DFT results

B2 PdCu in Pm-3m, (110) surface, 8.5 Å film | WC (remark: doubtful: it includes the strain energy of another functional's geometry) | surface energy: 1.70 J/m2
θ-CuGa2 in No. 123, Pt substituting for Cu, 25% Pt doping, -0.75% biaxial strain in the (001) plane | DFT (PBE) | density of states within about 0.4 eV of the Fermi level: 0.267 states/eV per atom
R8 Si, neutral lattice vacancy (site 1 of 2), vs. pure elements, 32 atoms/cell | optB88-vdW (remark: doubtful: it includes the strain energy of another functional's geometry) | defect formation energy: 2.64 eV
Sn4Se3S5 in No. 8 | DFT (r2SCAN) | computed band gap: 1.17 eV; vs experimental value: SnS1.25Se0.75 (alloy, P-3m1): optical gap 1.71 eV (300 K, piezoreflectance)
bcc Nb (001), t_film = 11.4 Å | DFT (PBE) | work function: 3.54 eV; vs experimental value: work function 4.02 eV (bcc, single crystal, (001) face)
Li2Mg (100) in No. 63, t_film = 4.9 Å | DFT (PBEsol) | work function: 2.77 eV
Bi2S3 in No. 166 | HSE03 | computed band gap: 0.94 eV; vs experimental value: Bi2S3 (Pnma): band gap 1.3 eV (direct)
Sr3CdIrO6 in R-3c | DFT (LDA) | lattice constant a: 9.409 Å | lattice constant c: 11.58 Å | density: 7.446 g/cm³ | mean distance to the nearest neighbour: 2.160 Å | mean distance from Cd to its 6 nearest neighbours: 2.305 Å; vs experimental value: a = 9.657 Å (powder)
InGaN2 in No. 156 | DFT (PBEsol) | volume: 13.4 Å³/atom
Pd4S (100) in No. 114, t_film = 7.7 Å | DFT (PBEsol) | surface energy: 1.57 J/m2
NaAgGeS3 in P21 | DFT (r2SCAN) (remark: doubtful: the cell and its end members may not have kept one structure) | energy of mixing from Ag2GeS3 and Na2GeS3 in the Cmc21 structure: 5.970 meV/atom
HfVS4 in No. 10, two-dimensional structure, thickness of 2 layers | DFT (PBE) | net moment: 0.17 μB/atom
HfZrW2O10 in P1 | DFT (PBE) (remark: doubtful: it includes the strain energy of another functional's geometry) | energy of mixing from ZrWO5 and HfWO5 in the Cc structure: -1.061 meV/atom
FeAl in Pm-3m, (110) surface, 8.2 Å film | DFT (PBE) | net moment: 0.74 μB/atom
FeCo2Ni2 (110) in No. 139, t_film = 7.0 Å | MEAM (force field) | surface energy: 2.14 J/m2
HgZnTe2 (11-20) in No. 160, t_film = 8.9 Å | DFT (PBEsol) | electron affinity: 3.98 eV
InGaMgO4 (11-20) in No. 160, t_film = 8.4 Å | DFT (r2SCAN) | ionization energy: 6.24 eV
Li2CaSiO4 (100) in No. 121, t_film = 5.0 Å | HSE06@PBE | electron affinity: 2.67 eV
MnP-type PdSi in No. 62 | DFT (PBEsol) | density of states within about 0.4 eV of the Fermi level: 0.287 states/eV per atom
TaNbMn4 in F-43m, neutral Mn-on-Nb antisite, 24-atom cell | DFT (PBEsol) (remark: doubtful) | net spin moment of the cell: 2.335 μB
Ag3In (10-10) in No. 164, t_film = 10.4 Å | DFT (r2SCAN) | work function: 4.13 eV
Mg4CdO5 in Immm, (010) surface, 6.6 Å film | PBE+D3 | ionization energy: 4.86 eV
WN in No. 186, C substituting for N, on 1 of 18 sublattice sites | DFT (PBE) | lattice constant a: 2.929 Å | lattice constant c: 6.413 Å | mean distance from the doped site to its 4 nearest neighbours: 2.052 Å | change in volume per atom: 0.424 %
rock-salt ScBi (001), t_film = 8.9 Å | DFT (LDA) | density of states within about 0.2 eV of the Fermi level: 0.225 states/eV per atom